Computed values

MgAg2C2O6 (P-3) was studied in HSE, where its calculated minimum direct band gap equals 4.390 eV. monoclinic Sn4Cu3Ag9 (No. 6) was studied in LDA (remark: doubtful: it includes the strain energy of another functional's geometry), where its E_f equals 0.05 eV/atom. orthorhombic CuSrSe2 (No. 63) (+2.4% (001) biaxial strain) was studied in HSE, where its density of electronic states g(E) within roughly 0.2 eV on either side of the Fermi level equals 0.088 states/eV per atom. monoclinic WPdS2Se2 (No. 12) was studied in LDA (remark: doubtful: it includes the strain energy of another functional's geometry), where its E_f equals -0.35 eV/atom. Within GGA-PBEsol, trigonal ScLaGeN2O2 (No. 156) is found to have an E_f of -1.71 eV/atom. Ti3AlC2 (P63/mmc) (+3% shear strain between [1-100] and [0001]) was studied in TM, where its density of electronic states g(E) within roughly 0.4 eV on either side of the Fermi level equals 0.317 states/eV per atom. Within MACE-MPA-0 (machine-learned potential), orthorhombic GaIn5P4Sb2 (No. 25) (+1.6% (010) biaxial strain) is found to have a cell volume per atom of 29.0 Å³/atom. Within PET-OMat-S (machine-learned potential), rhombohedral Zn6BeS7 (No. 160) is found to have a bulk modulus B of 71 GPa. Within rVV10, triclinic C2H7N3O2 (No. 2) (-1.2% (010) biaxial strain) is found to have a cell volume per atom of 7.7 Å³/atom. Experiment gives unstrained C2H7N3O2 (P-1) a volume of 7.98 Å³/atom (293 K, diffraction). Within SCAN, double perovskite CoFeLa2O6 (No. 148) (uniaxial ε_[0001] = -2.25%, ε_⊥ = 0) is found to have a largest local spin magnetic moment μ_spin of 3.957 μ_B. orthorhombic Ca3BaS4 (No. 65) was studied in MS-PBEl, where its cell volume per atom equals 26.4 Å³/atom. monoclinic Ti8C2N3 (No. 12) (+0.75% (001) biaxial strain) was studied in r²SCAN, where its largest N–ligand distance in the first coordination shell equals 2.114 Å and its strain along the (001) plane normal equals -0.460 %. orthorhombic NiVTiSi3 (No. 38) was studied in r²SCAN, where its mass density equals 5.216 g/cm3, its average distance from each atom to its closest neighbor equals 2.493 Å, its lattice parameter a equals 3.393 Å, its unit-cell parameter b equals 3.640 Å, its unit cell dimension c equals 12.46 Å and its ⟨d⟩ from the V site to its 12 NNs equals 2.608 Å. Within PBEsol+SOC, tetragonal ZnPt4Co (No. 123) is found to have a magnetic moment of 0.42 μB per atom. UO3 (Pm-3m) was studied in HSE, where its calculated minimum direct band gap equals 3.651 eV. Experiment gives UO3 (P21) a band gap of 2.17 eV (experimental value quoted from Idriss). rhombohedral Ga3In5As5Sb3 (No. 160) was studied in r²SCAN, where its lattice parameter a equals 4.327 Å, its unit cell dimension c equals 85.34 Å, its mass density equals 5.485 g/cm3, its average distance from each atom to its closest neighbor equals 2.611 Å, its shortest bond length from As to its first coordination sphere equals 2.461 Å and its largest As–ligand distance in the first coordination shell equals 2.659 Å. Within r²SCAN, hexagonal HgCsNO3Cl2 (No. 194) is found to have a lattice parameter a of 5.936 Å, a unit cell dimension c of 11.42 Å, a mass density of 4.446 g/cm3, an average distance from each atom to its closest neighbor of 1.934 Å, a shortest bond length from Cl to its first coordination sphere of 2.314 Å and a largest Cl–ligand distance in the first coordination shell of 2.314 Å. Within HSE12, Fe6InSb (P4/mmm) (+2.4% biaxial strain in the (001) plane) is found to have a calculated energy band gap of 0.00 eV. Within SCAN+rVV10, rhombohedral Ga2Zn2Ca2Ba (No. 166) (remark: doubtful: it includes the strain energy of another functional's geometry) is found to have an E_f of -0.41 eV/atom. Within r²SCAN, monoclinic Ag3Au2 (No. 10) (remark: doubtful: the k-mesh, or the interpolation on it, may be too coarse) is found to have a density of electronic states g(E) within roughly 0.2 eV on either side of the Fermi level of 0.235 states/eV per atom. monoclinic Li3Ni7 (No. 12) was studied in r²SCAN, where its density of electronic states g(E) within roughly 0.2 eV on either side of the Fermi level equals 0.724 states/eV per atom, its spin polarisation near the Fermi level equals -61.63 % and its largest local spin magnetic moment μ_spin equals 0.681 μ_B. Within r²SCAN, tetragonal Ta4BaS6 (No. 123) is found to have a bulk modulus B of 108 GPa. Within GGA-PBEsol, rhombohedral Hg5Cd3Te8 (No. 160) is found to have an E_f of -0.23 eV/atom. tetragonal Zr4N2O5 (No. 108) (-1% (110) biaxial strain) was studied in HSE, where its calculated minimum direct band gap equals 3.743 eV. Within LDA, NiAg (Pmma) (spins alternating (010) planes) (remark: doubtful: it includes the strain energy of another functional's geometry) is found to have a total energy relative to the FM-initialised calculation of 5.22 meV per Ni atom. SrCo2Ga5 (Immm) was studied in HSE, where its Debye temperature (elastic) equals 322.1 K. Within TASK, triclinic C20H10N2 (No. 2) (under an applied pressure of 1.5 GPa) (remark: doubtful) is found to have a hole eff. mass (directional harmonic avg.) of 2.447 m₀. BaCaRh2O8 (C2) was studied in SOGGA (remark: doubtful: it includes the strain energy of another functional's geometry), where its E_f equals -1.30 eV/atom. Within HSE, MgBeZn2Se4 (Fmm2) is found to have a lattice parameter a of 8.013 Å, a unit-cell parameter b of 8.014 Å, a unit cell dimension c of 11.03 Å, a mass density of 4.501 g/cm3 and an average distance from each atom to its closest neighbor of 2.342 Å. tetragonal ZnIr4Ca2Si3 (No. 115) (fixed Ca2Ir4ZnGe3 cell) was studied in r2SCAN+rVV10, where its calculated energy band gap equals 0.00 eV. rhombohedral NiCo6Fe2Y3 (No. 166) was studied in GGA-PBEsol, where its E_f equals -0.18 eV/atom. Within SevenNet-l3i5+D3(BJ) (machine-learned potential), CsTaN2O8 (C2/m) is found to have a frequency of the lowest Γ-point optical mode (negative values denote imaginary frequencies) of 38.54 cm⁻¹.